Simulation summary

| Formula | Space group | System | Functional | Remark | Result | expt. |
|---|---|---|---|---|---|---|
| alpha′-Ag3In | Pm-3m | - | DFT (PBEsol) | - | density of electronic states g(E) within roughly 0.2 eV on either side of the Fermi level 0.295 states/eV per atom; avg. Fermi velocity vF 12.24 10⁵ m/s; G_Hill 26.93 GPa; Hill-averaged Young's modulus 74.35 GPa; elastic tensor component C11 119.5 GPa; elastic tensor component C12 95.50 GPa | Ag3In (alloy, P63/mmc): Young's modulus = 82.3 GPa (303 K, nanoindentation) |
| In5BAs6 | Pm | +2% equibiaxial strain in (001), other strain components zero | r2SCAN meta-GGA | - | strain energy 8.649 meV/atom; mean in-plane normal stress in the tension-positive convention 2.645 GPa | - |
| Fe3GeO4 | I-42m | pressure: 1.5 GPa | HSE06 hybrid DFT | not the ground state | average volume per atom 13 A^3/atom | - |
| GdAg2In | Pm-3m | - | r2SCAN meta-GGA | doubtful: it includes the strain energy of another functional's geometry | ΔE relative to the Fm-3m configuration 160.3 meV/atom | - |